First-principles data

Compound & Symmetry & Functional & Shear modulus [GPa] & Young's modulus [GPa] & expt. \\
\hline
CsNiO$_2$ & Pbca & r²SCAN+U & 27 & 72 & - \\
ScHf$_2$ZrC$_4$ & R$\bar{3}$m & r2SCAN meta-GGA & 151 & 368 & - \\
BiTe$_2$ & C2/m & r²SCAN+rVV10 & 11 & 28 & - \\
TlNbO$_2$Br$_2$ & Amm2 & r²SCAN+rVV10 & 20 & 54 & - \\
Ni$_5$O$_4$(SO$_4$) & R$\bar{3}$m & r²SCAN+U & 71.7 & 185 & - \\
Mg$_2$TeS & R3m & r²SCAN+rVV10 & 16 & 44 & - \\
Sc$_2$Ir$_5$Ge & Pbam & r2SCAN meta-GGA & 120 & 308 & - \\
CuBe$_4$ & I$\bar{4}$ & r2SCAN meta-GGA & 154 & 336 & - \\
GeSi$_2$ & R$\bar{3}$m & r2SCAN meta-GGA & 65 & 157 & - \\
Ta$_4$C$_3$SCl & R3m & DFT (PBEsol) & 58 & 142 & - \\
SmTm$_9$Bi$_2$Pt$_2$Sn$_7$Ge$_2$SiO$_{42}$ & C2/m & r2SCAN meta-GGA & 106 & 271 & - \\
Cs2Tl2PdSn2Te9 & P4/mbm & r²SCAN+rVV10 & 14 & 35 & - \\
CdIn$_6$Sb$_4$Se$_4$ & F$\bar{4}$3m & r²SCAN+rVV10 & 17 & 44 & - \\
ScHf$_2$Ir$_2$PtSnBiTe & Cm & r2SCAN meta-GGA & 63 & 166 & - \\
CaSn$_2$O$_4$ & Imma & r²SCAN+rVV10 & 21 & 58 & - \\
Na$_4$Pd$_2$O & C2/c & DFT (PBEsol) & 23 & 61 & - \\
CrTaO$_4$ & P2/m & r²SCAN+U & 67 & 177 & CrTaO4 (alloy, P42/mnm): shear modulus 107 GPa, Young's modulus 268 GPa \\
PaSiTe & I4/mmm & r²SCAN+rVV10 & 57 & 142 & - \\
Sc$_4$Hf$_2$Si$_6$O$_{19}$N$_2$ & C2/m & r2SCAN meta-GGA & 82 & 213 & - \\
TlAuS & C2/m & r2SCAN meta-GGA & 4 & 12 & - \\
CoPd$_2$Be$_{15}$ & P3m1 & r2SCAN meta-GGA & 144 & 330 & - \\
Cs$_3$NiO$_3$ & P$\bar{1}$ & r²SCAN+U & 8 & 22 & - \\
NiSi3P4 & I-42m & r2SCAN meta-GGA & 71 & 176 & - \\
YNiZnSi2 & I-4m2 & DFT (PBEsol) & 79 & 198 & - \\